SiGe (P3m1), at 3 GPa; PET-MAD-S 1.6 (machine-learned potential) (remark: without LO-TO splitting); top optical phonon: 505 cm-1; vs observed: Si0.5Ge0.5 (diamond-type random alloy, Fd-3m): highest zone-centre phonon = 490 cm⁻¹ (film, 300 K, Raman scattering)
Fe4Co3Ni (Im-3m); PET-OMat-S (machine-learned potential) (remark: without LO-TO splitting); top optical phonon: 283 cm-1
4H-silicon carbide; PBEsol (remark: without LO-TO splitting); top optical phonon: 910 cm-1; vs observed: SiC (3-layer polytype, F-43m): highest zone-centre phonon = 795 cm⁻¹ (Raman)
Ba3TaRu2O9 (P4/mmm); SevenNet-l3i5 (machine-learned potential) (remark: not the ground state; without LO-TO splitting); top optical phonon: 638 cm-1
TaNbC2 (P4/mmm), +0.75% uniaxial strain along [110]; WC (remark: without LO-TO splitting); top optical phonon: 626 cm-1
ordered Sc0.75Al0.25N (Pmmm); MACE-MPA-0 (machine-learned potential) (remark: without LO-TO splitting); top optical phonon: 649 cm-1
ordered Ga0.5Al0.5N (P3m1); PBE+D3 (remark: without LO-TO splitting); top optical phonon: 712 cm-1
ordered CdGeS0.5Se0.5Te (Pmm2); PET-OMat-S (machine-learned potential) (remark: without LO-TO splitting); top optical phonon: 258 cm-1
ordered Ga0.5Al0.5As (P3m1); GFN1-xTB (tight binding) (remark: without LO-TO splitting); top optical phonon: 321 cm-1
KSn2PCl6 (P4/mmm); PET-OMAD-S (machine-learned potential) (remark: without LO-TO splitting); top optical phonon: 206 cm-1
InGa2Al3N6 (P3m1), -1.6% (10-10) biaxial strain; r2SCAN (remark: without LO-TO splitting); top optical phonon: 861 cm-1
YScN2 (P4/mmm); r2SCAN (remark: without LO-TO splitting); top optical phonon: 538 cm-1
Pb3CGe2 (Cm); PET-MAD-S 1.6 (machine-learned potential) (remark: without LO-TO splitting); top optical phonon: 458 cm-1
cubic niobium nitride, same cell size and shape as HfN; MACE-MPA-0 (machine-learned potential) (remark: without LO-TO splitting); top optical phonon: 280 cm-1
ordered MoSSe0.5Te0.5 (P3m1); rVV10 (remark: without LO-TO splitting); top optical phonon: 407 cm-1
ordered AlP0.5Sb0.5 (R3m), pressurized to 1 GPa; PBE (remark: without LO-TO splitting); top optical phonon: 413 cm-1